DFT results

CuH₄NTe₄W (I4̄) by SCAN+rVV10 -> heat of formation -0.11 eV/atom
C₄H₁₂Br₄FeAs (F4̄3m), P = 3 GPa by PET-OMat-S+D3(BJ) (machine-learned potential) -> volume 12.3 Å^3/atom
MgPb2 (Pnma) by EAM (force field) -> volume 27.2 Å^3/atom
CsCl-type CoSi (Pm-3m), -0.8% uniaxial strain along [001] by SevenNet-l3i5 (machine-learned potential) -> ΔE vs. the undeformed cell -0.131 meV atom⁻¹, applied uniaxial stress (σ > 0 for tension) 0.453 GPa
AgAlCuTa (F4̄3m) by DFT-r2SCAN -> calculated bandgap 0.00 eV
PoBiBr (P3m1), +1% uniaxial strain along [11-20] by r2SCAN+D3(BJ) -> volume 36.0 Å^3/atom
CoCuMg₂N₂ (Pmmm) by BLYP -> total magnetic moment per atom 0.00 μB per atom
B₂La₂N₂PdRh (P4̄m2) by DFT-r2SCAN -> density ρ 7.836 g/cm^3, average nearest-neighbour interatomic distance 1.908 Å, lattice parameter along the a axis 3.870 Å, unit-cell edge length c 7.597 Å, ⟨dNN⟩ (Pd site, 4-fold coordination) 2.252 Å
CdMnOS (Pmmn), spins parallel by DFT-r2SCAN -> calculated bandgap 0.00 eV
BaLaAuTe3 (Cmcm) by DFT-PBEsol -> electron band mass 0.52 mₑ
CH₈N₄O₄Te (P1̄), biaxial ε∥ = +1%, (100) plane by r2SCAN+rVV10 -> hole conductivity effective mass (directional harmonic mean) 2.522 mₑ, ΔE vs. the undeformed cell 0.083 meV atom⁻¹, avg. in-plane stress (+ = tension) 0.083 GPa
As₃In₄SbSn₄ (P4̄3m) by DFT-PBEsol -> volume 28.7 Å^3/atom
Sb2AsS2 (C2/m) by HSE06+D3(BJ) -> calculated smallest direct gap 0.810 eV
NbTe₄ (P4/mcc), ε_biax = +1.5% in the (100) plane, all other strains zero by DFT-r2SCAN -> average nearest-neighbour interatomic distance 2.909 Å, smallest first-neighbour distance of tellurium 2.905 Å, maximum distance from Te to its first-shell neighbors 3.016 Å
Al₆NiTi (C2/m), C2/m ordering, 83% unlike pairs by MEAM (force field) (remark: doubtful: it relaxed to a cell whose proportions differ from the given one's by over 8%) -> volume 15.3 Å^3/atom
Co₅Mo₃ (P4/mmm) by DFT-PBEsol (remark: not the ground state; doubtful: the run may have ended in a false, metastable or unconverged electronic or spin state) -> total magnetic moment per atom 0.10 μB per atom
C10H16O5 (P1) by DFT (LDA) -> calculated bandgap 5.14 eV
CdPb₄S₅ (I4/mmm) by MACE-MPA-0 (machine-learned potential) -> heat of formation -0.52 eV/atom
FrK₂NbO₄ (I4̄2m) by SCAN+rVV10 -> electron band mass 0.52 mₑ
Al₂Mg₆Sr (P4/mmm), ε_biax = +1.5% in the (001) plane, all other strains zero by N12-SX (remark: doubtful) -> DOS near EF (about ±0.2 eV) 0.308 states/eV per atom
Ag₂AlGaSe₆Zn₂ (P1), -4.5% [010] uniaxial strain by DFT-PBEsol -> ΔE vs. the undeformed cell 9.171 meV atom⁻¹, applied uniaxial stress (σ > 0 for tension) -2.605 GPa
Hg₄SeSnTe₄ (I4/mmm) by PET-MAD-S 1.6 (machine-learned potential) -> Hill shear modulus 18.44 GPa, E_Hill 48.97 GPa, stiffness matrix element C11 90.18 GPa, stiffness matrix element C12 45.51 GPa, stiffness matrix element C13 37.21 GPa, stiffness matrix element C33 44.51 GPa
H4CuO2Cl2 (Pmna), at 2.5 GPa by HSE06+D3(BJ) -> total magnetic moment per atom 0.11 μB per atom
LuCuCdAs2 (P3m1) by DFT-PBEsol -> heat of formation -0.55 eV/atom
N (P2₁), P = 2 GPa by HSE06+D3 -> calculated smallest direct gap 9.204 eV [observed: N2 (Pa-3): optical gap = 8.5 eV (film, 6 K, VUV absorption)]
La₂O₂PdSb₂Zn (P4̄m2) by MS-PBEl (remark: doubtful: it includes the strain energy of another functional's geometry) -> heat of formation -1.82 eV/atom
NaCrSe2 (P-3m1), at 1.5 GPa by r2SCAN+SOC -> largest on-site spin moment 3.113 μB, maximum absolute m_orb over all atomic sites 0.004 μB [observed: NaCrSe2 (R-3m) at ambient pressure: ordered moment = 2.36 μB (for Cr, powder neutron diffraction)]
Ge₂NiPd (P2₁/m), P = 6 GPa by DFT-PBEsol -> DOS near EF (about ±0.2 eV) 0.314 states/eV per atom
Ba4Sn2SO7 (C2/m) by DFT-r2SCAN (remark: doubtful) -> hole conductivity effective mass (directional harmonic mean) 1.016 mₑ
Be₂CuGaTe₄ (I4̄2m) by SevenNet-l3i5 (machine-learned potential) -> min. optical phonon freq. at Γ (imag. as negative) 65.05 cm⁻¹
Al₂LaO₆Sc (P3̄m1) by GW (G0W0@r2SCAN) -> calculated bandgap 5.36 eV
CrRuSb₂ (Pmc2₁), ↑↑↓↓ spin order by DFT-PBEsol -> average nearest-neighbour interatomic distance 2.603 Å